DFT-r2SCAN gives CsCl-type PdMg a volume of 15.7 A^3/atom. When it is measured, the volume is 15.78 Å³/atom (diffraction).